| compound | space group | case | theory | volume [A^3/atom] | measured |
|---|---|---|---|---|---|
| HfTi2NbN4 | P2/m, no. 10 | at p = 8 GPa | DFT (PBEsol) | 9.9 | - |
| TaWS4 | Cm, no. 8 | +2.4% [100] uniaxial strain | PBE+D3(BJ) | 18.3 | - |
| Sn5SeTe4 | I4/mmm, no. 139 | - | DFT (PBEsol) | 30.2 | - |
| WMo2Si6 | C222 | - | PET-OMAD-S+D3(BJ) (machine-learned potential) | 12.8 | - |
| TiNbC2 | R-3m, no. 166 | - | PET-OMAD-S (machine-learned potential) | 10.5 | - |
| Ba3SrZr2Nb2O12 | I4mm, no. 107 | -0.5% [001] uniaxial strain | DFT (PBEsol) | 13.9 | - |
| FeScO3 | R32 | - | DFT (PBEsol) | 10.7 | - |
| Pt | Fm-3m | - | r2SCAN meta-GGA | 15.3 | volume 15.09 Å³/atom (diffraction) |
| face-centered cubic Ti | - | - | DFT (PBEsol) | 16.6 | Ti (P63/mmc): volume 17.66 Å³/atom (diffraction) |
| BiSb | R3m | - | r2SCAN meta-GGA | 34.1 | - |
| MoPt | P4/mmm, no. 123 | - | DFT (PBEsol) | 14.9 | - |
| hexagonal LiI | - | - | r2SCAN meta-GGA | 33.3 | LiI (Fm-3m): volume 27.00 Å³/atom (diffraction) |